Simulation summary

SnCl2 in C2/m, sheet, 2 layers by hybrid DFT (HSE06) -> calculated smallest direct gap 3.483 eV, hole mass (harmonic mean over directions) 1.623 m_e; vs experiment: bulk SnCl2 (Pnma): band gap 3.9 eV (300 K, diffuse reflectance)
TiSe2 in P63/mmc, sheet, 2 layers by TM (remark: doubtful) -> work function 5.7 eV
TiPt₇ in I4/mmm by DFT (PBEsol) -> volume 15 Å³ per atom
TiRh(001) in Cmcm, 8.5 Å thick layer by DFT (PBEsol) -> work function 4.5 eV
La₂SnO₅(010) in Pbam, 9.7 Å thick layer by PBEsol+D3 -> ionization energy 4.1 eV
CdIn₄As₄Se(112̄0) in R3m, 8.6 Å thick layer by DFT (LDA) (remark: doubtful: it includes the strain energy of another functional's geometry) -> surface energy 0.6 J/m²
VSCl in C2/m, sheet, 2 layers by HSE06+D3(BJ) -> largest spin moment on one atom 1.895 μB
TaCo₄Al₅(101) in P4/mmm, 11.1 Å thick layer by hybrid DFT (HSE06) -> work function 3.9 eV